Calculated properties

At the RPBE level, ordered Cd0.5Hg0.5S (P3m1) (remark: doubtful: it includes the strain energy of another functional's geometry) shows a formation enthalpy of -0.28 eV per atom.
According to PBE+D3, a two-dimensional crystal of ordered SnSe0.75S1.25 (Cm) (N = 2 layers) has a cleavage energy of 0.38 J/m2.
According to PBEsol, a neutral interstitial lithium atom (Li_i) in GaB2As3 (P3m1) (24-atom host supercell, chemical potentials taken from the elemental phases) has a ΔEf of 0.98 eV.
At the SevenNet-0 (machine-learned potential) level, chromium tetraboride (CrB4) (Immm) shows a volume per atom of 7.4 Å^3/atom. Measurements on it find a volume of 7.45 Å³/atom (diffraction).
According to PBEsol, Cd substituting for Ag in AgAl3 (C2/m) (1 in 9) has a lattice parameter a of 5.026 Å, a unit-cell parameter b of 2.889 Å, a lattice parameter c of 9.206 Å, a ⟨dNN⟩ (dopant site, 12-fold coordination) of 2.884 Å and a lattice volume change on a per-atom basis of 0.863 %.
At the PW91 level, zinc blende Si0.5Ge0.5 shows a calculated max. energy gap near EF of 0.576 eV and a calculated energy of the lowest unoccupied state relative to the highest occupied state of 0.576 eV. In experiments on Si0.5Ge0.5 (alloy, amorphous), the optical gap is 1.45 eV (film, hydrogenated a-Si,Ge:H, about 50 at.% Ge, glow discharge, Tauc plot).
According to PBE, a (100)-oriented surface of β-NaFeO2-type zinc germanium nitride (10.9 Å thick layer) has a valence band maximum below the vacuum level of 5.25 eV.
According to r2SCAN, a two-dimensional crystal of ordered W0.5Mo0.5Se2 (C2/m) (N = 3 layers) has a conduction band minimum below the vacuum level of 3.95 eV.
At the LDA level, the (11-20) surface of CdZn3O4 (P3m1) (6.7 Å film) shows a valence band maximum below the vacuum level of 6.35 eV.
According to PBE+D3(BJ), 2H-WSSe (P63mc) has a formation enthalpy of -0.75 eV per atom.
At the vdW-DF level, a (001)-oriented surface of B1 zirconium nitride (6.9 Å thick layer) shows a work function of 2.20 eV. Experimentally, ZrN (Fm-3m) has a work function of 3.9 eV.
At the rev-vdW-DF2 level, a sheet of C (R-3m) (1 layer) shows a work function of 4.40 eV. Experiment gives C (graphene, P63/mmc) a work function of 4.6 eV (monolayer).
At the PBE level, the (001) surface of GaAl2 (Immm) (13.0 Å film) shows a mean density of states in a window of roughly ±0.2 eV centred on EF of 0.474 states/eV per atom.
At the r2SCAN+D3(BJ)+SOC level, Tl4C2TeSe (R3m) (remark: doubtful: it includes the strain energy of another functional's geometry) shows a formation enthalpy of 0.80 eV per atom.
According to PBE, a (010)-oriented surface of iron cobalt boride (FeCoB) (Pbcm) (7.5 Å thick layer) has a mean density of states in a window of roughly ±0.2 eV centred on EF of 0.945 states/eV per atom, a spin polarization near EF of -50.01 % and a maximum atom-resolved spin moment of 2.624 Bohr magnetons.
According to MACE-MPA-0+D3(BJ) (machine-learned potential), a two-dimensional crystal of ordered Hf0.8Zr0.2Se2 (C2/m) (1L) has a cleavage energy of 0.43 J/m2.